HSE06+D3 gives Ca3ZrSi2O9 (P21/c) an electronic permittivity of 3.00. When CuH (P63mc) is measured, the formation enthalpy is 5.1 kcal/mol (298 K). MS2 predicts that wurtzite copper(I) hydride has an energy of formation of 0.18 eV per atom. Measurements on WTe2 (1T' monolayer, Pmn21) find a band gap of 0.06 eV (monolayer, film, doped, ARPES). rVV10 predicts that WTe2 (Pmn21) has a calculated band gap of 0.00 eV. r2SCAN0 gives BiEuO9W2 (Pnma, no. 62) a calculated least direct gap of 4.19 eV. As measured, Cs3As (P63cm) has a volume of 46.77 Å³/atom (293 K, diffraction). DFT (PBE) predicts that Cs3As (P63cm) has a volume of 50.4 Å³ per atom. vdW-DF3-opt2 gives rock-salt lanthanum monosulfide (Fm-3m, no. 225) an elastic constant C33 of 215 GPa, an elastic constant C44 of 22.0 GPa and an elastic constant C66 of 22.0 GPa. hybrid DFT (HSE06) gives rock-salt EuTe (Fm-3m) (remark: in its own antiferromagnetic order) a net moment of 0.00 μB per atom. When RbBr (Fm-3m) is measured, the zone-centre TO phonon is 90 cm⁻¹ (far-infrared spectroscopy). RPBE predicts that rock-salt rubidium bromide has a TO phonon at Γ of 62.1 cm⁻¹. In experiments on B4C (R-3m), the formation enthalpy is -71.13 kJ/mol (298 K). DFT (r2SCAN) predicts that boron carbide (Cm, no. 8) has an energy of formation of -0.13 eV per atom. Measurements on ZnSb (Pbca) find a band gap of 0.53 eV (orthorhombic Pbca). hybrid DFT (HSE06) gives orthorhombic zinc monoantimonide (Pbca, no. 61) (geometry: r2SCAN) a calculated band gap of 0.59 eV. In experiments on I (Cmce), the band gap is 1.3 eV. QSGW gives orthorhombic iodine (Cmce, no. 64) (after r2SCAN+rVV10 structural relaxation) a calculated band gap of 2.44 eV. DFT (PBE) gives antifluorite lithium sulphide (Fm-3m, no. 225) a calculated band gap of 3.39 eV. Experiment gives EuOs4Sb12 (Im-3) a Debye temperature of 304 K (filled skutterudite, single crystal, calorimetric, fitted together with an Einstein mode). r2SCAN+D4 gives EuOs4Sb12 (Im-3) a longitudinal speed of sound of 4.37 km/s, a transverse speed of sound of 2.41 km/s and a Debye temperature of 275 K. In the lab, PtS2 (P-3m1) shows a highest zone-centre phonon of 343 cm⁻¹ (film, Raman). r2SCAN+D4 gives 1T-PtS2 (P-3m1) (remark: without LO-TO splitting) a top optical phonon of 344 cm⁻¹. In experiments on Bi2CaMg2 (P-3m1), the volume is 29.76 Å³/atom (diffraction). revPBE+D3 gives Bi2CaMg2 (P-3m1, no. 164) a volume of 28.6 Å³ per atom. When GeO2 (P42/mnm) is measured, the band gap is 4.68 eV (rutile, 10 K, optical absorption). BEEF-vdW gives tetragonal germanium oxide a calculated least direct gap of 1.21 eV. When Y3Ga5O12 (Ia-3d) is measured, the bulk modulus is 175 GPa (garnet, single crystal, from measured elastic constants, Brillouin scattering). rVV10 gives Y3Ga5O12 garnet a bulk modulus of 157 GPa. As measured, Tl2SeO4 (Pnma) has a formation enthalpy of -635.8 kJ/mol, or -0.9414 eV/atom (298.15 K, solubility measurements). r2SCAN+D3 predicts that Tl2SeO4 (Pnma) (remark: D3 may have made this false) has an energy of formation of -0.93 eV per atom. DFT (r2SCAN) gives K2Zn(CN)4 (Fd-3m) an elastic constant C33 of 26.1 GPa. Measurements on BiO9SmW2 (Pnma) find a = 32.38, b = 5.664, c = 3.996 Å (293 K, diffraction, on the paper's own axes). hybrid DFT (HSE06) gives BiO9SmW2 (Pnma, no. 62) a lattice constant a of 32.533 Å, a lattice constant b of 5.675 Å and a lattice constant c of 4.000 Å. In the lab, BrInSb2Se4 (C2/m) shows a band gap of 1.35 eV (UV-vis diffuse reflectance). HSE06 with spin-orbit coupling predicts that BrInSb2Se4 (C2/m, no. 12) (after r2SCAN+rVV10 structural relaxation) has a calculated least direct gap of 1.60 eV. In the lab, GdPt (Pnma) shows a net moment of 3.35 μB/atom (at 4.2 K, from the spontaneous magnetisation). PBE+D3 gives GdPt (Pnma, no. 62) (remark: in its own antiferromagnetic order) a net moment of 0.00 μB per atom. revPBE predicts that europium diselenide (I4/mcm, no. 140) has an energy of formation of -1.28 eV per atom. Experiment gives LiI (Fm-3m) a refractive index of 1.96 (at 470 nm, Eu-activated). DFT (r2SCAN) gives LiI (Fm-3m) (on the r2SCAN+rVV10 structure) (remark: of the electrons alone, at long wavelengths) a refractive index of 1.97 and a birefringence of 0.000.